Simulation summary

| Formula | Symmetry | System | Method | Theoretical direct gap Eg,dir [eV] | experiment |
|---|---|---|---|---|---|
| lime (CaO) | - | -1.5% [110] uniaxial strain | DD-RSH-CAM | 7.374 | unstrained CaO (NaCl type, Fm-3m): smallest direct gap 6.88 eV (single crystal, 2 K, direct gap at X point) |
| Nb4Rh4Ga2BiSb | I-4, #82 | in the Nb4Co4Ga2BiSb lattice | DFT (PBEsol) | 0.333 | - |
| BaSe3 | Cmcm, #63 | - | HSE06 hybrid DFT | 1.068 | BaSe3 (P-421m): smallest direct gap 1.7 eV (powder, optical absorption edge) |
| NaLuPo2 | R-3m, #166 | +2.4% [11-20] uniaxial strain | HSE06 hybrid DFT | 1.959 | - |
| InSiTe2S | C2, #5 | - | HSE06+D3(BJ) | 1.498 | - |
| MgHgSe2 | R-3m | - | HSE06 hybrid DFT | 2.155 | - |
| Rb2TlPO4 | Imm2, #44 | - | HSE06 hybrid DFT | 5.174 | - |
| MgO | P42/mnm, #136 | - | DD-PBE0 | 6.711 | MgO (rocksalt, Fm-3m): band gap 7.77 eV (300 K) |
| AuAlSSe | Pm, #6 | - | HISS | 1.546 | - |
| MgHg5S2Te4 | P3m1, #156 | - | Hartree-Fock | 5.122 | - |
| ZnReO3 | R-3, #148 | in the ZnMnO3 lattice | GW (G0W0 from r²SCAN) | 0.477 | - |
| Al3P2Sb | Imm2, #44 | - | HSE03 | 1.132 | - |